Calculated properties

We ran HSEsol on perovskite barium zirconium trisulfide and found that its volume is 24.3 Å³ per atom.

When BaSnS2 [P21/c] is calculated with optB88-vdW, the formation energy is -1.47 eV per atom.

When α-arsenic(III) telluride is calculated with r2SCAN0, the isotropic shear modulus is 12.4 GPa, the isotropic Young's modulus is 29.9 GPa, the isotropic Poisson's ratio is 0.200, the elastic constant C11 is 19.2 GPa, the elastic constant C12 is 4.9 GPa and the elastic constant C13 is 4.1 GPa.

We ran revTPSS on zincblende aluminium nitride and found that its volume is 10.5 Å³ per atom. When AlN (P63mc) is measured, the volume is 10.43 Å³/atom (diffraction).

When rock-salt BaS [Fm-3m] is calculated with revPBE+D3, the volume is 32.1 Å³ per atom. Experimentally, it has a volume of 32.58 Å³/atom (diffraction).

We ran QSGW with the vertex on table salt (at the r2SCAN geometry) and found that its theoretical least direct gap is 8.81 eV. When it is measured, the band gap is 8.5 eV (NaCl type).

We ran DFT-PBE on B20 iron monogermanide [P2_13] and found that its formation energy is -0.09 eV per atom.

When zinc antimonate [P4_2/mnm] is calculated with DFT-HSE06, the lattice constant a is 4.683 Å and the lattice constant c is 9.265 Å. In experiments on it, a = 4.653, c = 9.28 Å (single crystal, X-ray diffraction).

When La2S5Zr [Pnma] is calculated with HSE06+D3, the theoretical band gap is 1.83 eV.

We ran PBE0 on alpha-lanthanum carbide and found that its lattice constant a is 3.941 Å and its lattice constant c is 6.545 Å. When it is measured, a = 3.934, c = 6.572 Å (diffraction).

When spinel zinc gallium oxide is calculated with B3LYP, the electronic permittivity is 3.70. As measured, it has an electronic permittivity of 3.78 (single crystal, infrared ellipsometry).

When clinopyroxene calcium magnesium disilicate is calculated with r2SCAN0, the bulk modulus is 121 GPa. Experiment gives CaMgSi2O6 (C2/c) a bulk modulus of 104.1 GPa (monoclinic clinopyroxene, single crystal, 300 K, single-crystal XRD in diamond anvil cell).

We ran revPBE on D88 Si3Zr5 and found that its lattice constant a is 8.032 Å and its lattice constant c is 5.605 Å. In experiments on it, a = 7.89, c = 5.56 Å (D8_8).

We ran PBE0 on rock-salt BaO [Fm-3m] (on the r2SCAN structure) and found that its theoretical least direct gap is 4.05 eV. Experiment gives it a smallest direct gap of 3.98 eV (NaCl type, single crystal, 2 K, direct gap at X point).

When bismuth telluride chloride [P6_3mc] is calculated with r2SCAN-L, the lattice constant a is 4.290 Å and the lattice constant c is 13.028 Å. Experiment gives it a = 4.245, c = 12.399 Å (hexagonal layered low-pressure phase, single crystal, single-crystal XRD).

When rhombohedral Sb2Te3 [R-3m] is calculated with AM05 (remark: without LO-TO splitting), the highest zone-center phonon is 171 cm⁻¹. In the lab, it shows a highest zone-centre phonon of 165 cm⁻¹ (rhombohedral, Raman spectroscopy).

When Cl3CsIn [I4/m] is calculated with DFT-PBE (remark: it relaxed far from the starting structure), the lattice constant a is 17.492 Å and the lattice constant c is 11.272 Å.

When As2LiSn2 [R-3m] is calculated with LAK, the formation energy is -0.19 eV per atom.

When berthierite (FeS4Sb2) is calculated with rVV10, the lattice constant a is 11.408 Å, the lattice constant b is 3.685 Å and the lattice constant c is 13.881 Å. In the lab, it shows a = 11.401, b = 3.758, c = 14.148 Å (diffraction, on the paper's own axes).

We ran optB86b-vdW on B1 silver(I) chloride and found that its longitudinal speed of sound is 3.30 km/s, its transverse speed of sound is 1.17 km/s and its Debye temperature is 138 K. Experiment gives it a longitudinal speed of sound of 3.114 km/s (rock salt, 295 K, Hill average of single-crystal elastic constants, ultrasonic pulse), a transverse speed of sound of 1.206 km/s (rock salt, 300 K, Hill average of single-crystal constants, ultrasonic pulse) and a Debye temperature of 180 K.

We ran PBE+D3 on B1 sodium bromide and found that its electronic permittivity is 2.91. Experiment gives it an electronic permittivity of 2.6 (rocksalt, long-wavelength electronic).

We ran PBEsol with ACBN0's U's on sellaite (magnesium difluoride) (at the r2SCAN geometry) and found that its theoretical band gap is 12.28 eV. Experimentally, it has an optical gap of 11.8 eV (single crystal).

When alpha-beryllium dichloride is calculated with vdW-DF3-opt2, the formation energy is -1.60 eV per atom. When it is measured, the formation enthalpy is -494 kJ/mol, or -1.71 eV/atom (SiS2 type).

When B2Co3Y [P6/mmm] is calculated with LAK, the volume is 11.3 Å³ per atom. As measured, it has a volume of 11.11 Å³/atom (diffraction).

We ran optB86b-vdW on α-manganese sulphate and found that its lattice constant a is 5.326 Å, its lattice constant b is 8.032 Å and its lattice constant c is 6.735 Å. Experiment gives it a = 5.267, b = 8.046, c = 6.848 Å (diffraction, on the paper's own axes).

When siderite (ferrous carbonate) is calculated with rev-vdW-DF2, the theoretical least direct gap is 0.20 eV.

When tephroite (manganese(II) orthosilicate) is calculated with RPBE, the volume is 12.7 Å³ per atom. When Mn2SiO4 (Pnma) is measured, the volume is 11.62 Å³/atom (diffraction).

When chromium(III) oxide chloride [Pmmn] is calculated with SCAN, the spin moment of Cr is 2.42 μB.

When B1 lanthanum monoantimonide is calculated with DFT-PBEsol, the formation energy is -1.25 eV per atom. When LaSb (Fm-3m) is measured, the formation enthalpy is -70.8 kcal/mol (NaCl type).

We ran PBE0 on L21 GeMnRu2 (remark: in its own antiferromagnetic order) and found that its magnetic moment is 0.00 μB per atom.

We ran DFT-HSE06 on tetragonal sodium tetrathioantimonate and found that its theoretical band gap is 3.17 eV.

When CuGa3K2Se6 [C2/c] is calculated with BEEF-vdW, the volume is 28.0 Å³ per atom. In the lab, it shows a volume of 26.18 Å³/atom (293 K, diffraction).